DFT results

WC-type WN was studied in MACE-MPA-0 (machine-learned potential), where its Hill-averaged shear modulus G_H equals 214.6 GPa, its VRH-averaged elastic modulus E equals 563.4 GPa, its single-crystal elastic constant C11 equals 801.6 GPa, its single-crystal elastic constant C12 equals 428.8 GPa, its single-crystal elastic constant C13 equals 266.1 GPa and its single-crystal elastic constant C33 equals 979.9 GPa. In experiments on WN (phase not stated), the Young's modulus is 390 GPa (single crystal).
SnO₂ in No. 180 was studied in DFT (PBE), where its atomic volume equals 23.4 Å³ per atom. In experiments on SnO2 (P42/mnm), the volume is 11.91 Å³/atom (diffraction).
Within rev-vdW-DF2, graphite (C) in No. 194 (-0.5% biaxial strain parallel to (0001)) is found to have an atomic volume of 8.6 Å³ per atom. Measurements on unstrained C (P63/mmc) find a volume of 8.82 Å³/atom (diffraction).
Within DFT-LDA, Fe₅Co₃Ni₂ in No. 123 is found to have an atomic volume of 10.6 Å³ per atom.
Within SCAN, MnFeCoNi9 in P4mm is found to have a net spin moment of 1.27 μ_B/atom.
GeZr₂O₆ in No. 139 was studied in DFT (PBEsol), where its formation energy per atom equals -2.63 eV per atom.
MgCu2-type ZrV₂ (+2.4% biaxial strain parallel to (001)) was studied in DFT-LDA, where its density of states within about 0.2 eV of the Fermi energy equals 1.766 states/eV per atom, its strain energy equals 6.936 meV atom⁻¹ and its half-trace of the in-plane stress tensor (compression negative) equals 2.764 GPa.
Within DFT (PBE), Co5Pd3Si2Ge2 in Pmm2 (at 1.5 GPa) is found to have a unit-cell edge length a of 3.963 angstrom, a unit-cell edge length b of 5.242 angstrom, a length of lattice vector c of 7.240 angstrom, a D_calc of 9.004 g/cm^3, an average nearest-neighbor distance ⟨d_NN⟩ of 2.369 angstrom and a min. Co–1NN distance of 2.211 angstrom.